We ran r2SCAN on CoInFeO4 [Imma] and found that its maximum local spin moment is 4.110 μB.
We ran PBEsol on ZrPd6Ge3Si3 [P-6m2] and found that its formation energy per atom is -0.46 eV per atom.
When YNbCoAu [Amm2] (under uniaxial strain of +0.75% in the [001] direction) is calculated with LDA, the near-Fermi-level density of states (DOS, window half-width ≈ 0.2 eV) is 0.534 states/eV per atom and the mean Fermi speed is 3.434 10⁵ m/s.
We ran PBE on HfSiC2 [P3m1] (-3% biaxial strain parallel to (0001)) and found that its lattice parameter along the a axis is 3.215 Å, its unit-cell parameter c is 16.95 Å, its density ρ is 7.570 g cm⁻³, its mean NN distance is 1.984 Å, its shortest bond length from Si to its first coordination sphere is 1.885 Å and its maximum first-shell bond length around silicon is 1.953 Å.
When Ti3Mo5N8 [Pmm2] (+1.5% uniaxial strain along [001]) is calculated with r2SCAN, the average volume per atom is 10.0 Å³/atom.
When In3GaP4 [P-43m] (-2.4% biaxial strain in the (111) plane) is calculated with PBE, the electron effective mass is 0.06 m0.
We ran PET-OMat-S (machine-learned potential) on CuZn2AlSe4 [I-42m] and found that its average volume per atom is 22.9 Å³/atom.
Measurements on NaS2 (I-42d) find a volume of 22.62 Å³/atom (diffraction). We ran PBE+D3(BJ) on sodium tetrasulfide [P-3m1] and found that its average volume per atom is 18.6 Å³/atom.
We ran r2SCAN+D3(BJ) on TiSn3Se8 [C2/m] ((100)-plane biaxial strain: +2%, cell clamped out of plane) and found that its near-Fermi-level density of states (DOS, window half-width ≈ 0.4 eV) is 0.174 states/eV per atom, its E(ε) − E(0) is 8.125 meV per atom and its average in-plane stress (tensile positive) is 2.547 GPa.
When Pb3HgVP4 [P-43m] is calculated with PET-MAD-S 1.6 (machine-learned potential) (remark: without LO-TO splitting), the highest phonon wavenumber at q = 0 (without LO–TO splitting) is 373 cm⁻¹.
When PbMgSSe [R3m] (under an applied pressure of 6 GPa) is calculated with PBE, the lattice parameter along the a axis is 3.976 Å, the unit-cell parameter c is 21.89 Å, the density ρ is 5.694 g cm⁻³, the mean NN distance is 2.501 Å, the shortest bond length from Se to its first coordination sphere is 2.529 Å and the maximum first-shell bond length around selenium is 2.529 Å.
When GaY2N3 [P3m1] is calculated with MACE-MPA-0 (machine-learned potential) (remark: without LO-TO splitting), the highest phonon wavenumber at q = 0 (without LO–TO splitting) is 598 cm⁻¹.